Simulation summary

orthorhombic ZrTiGe₂ (zirconium titanium germanide) (space group Pmn2₁, No. 31), on the lattice of ZrTiSi2 / PBE / calculated band-gap energy: 0.00 eV
cotunnite-type CaF₂, -3% uniaxial strain along [010] / PBEsol+D3(BJ) / calculated band-gap energy: 7.66 eV [observed: unstrained CaF2 (Fm-3m): band gap 12.0 eV]
trigonal TiMoN₂ (titanium molybdenum nitride) (space group P3m1, No. 156), -2% biaxial strain in the (0001) plane / PBE / calculated band-gap energy: 0.00 eV
SnZrS₄ (tin zirconium sulfide), two-dimensional crystal / PBEsol / calculated band-gap energy: 1.29 eV
orthorhombic TaNbP₂ (tantalum niobium phosphide) (space group Pmm2, No. 25), +1.6% uniaxial strain along [010] / PBEsol / calculated band-gap energy: 0.00 eV
tetragonal LaNbO₄ (lanthanum niobium oxide) (space group P4̄m2, No. 115) / PBE / calculated band-gap energy: 1.30 eV [observed: LaNbO4 (monoclinic fergusonite, C2/c): band gap 4.35 eV (powder, UV-vis diffuse reflectance)]
CdMnSe2 (space group P3m1) / HSE03 (remark: not the ground state) / calculated band-gap energy: 1.37 eV
trigonal Sc₂Ge₂Te₅ (space group P3̄m1, No. 164), +1.5% biaxial strain in the (0001) plane / HSE06 / calculated band-gap energy: 1.04 eV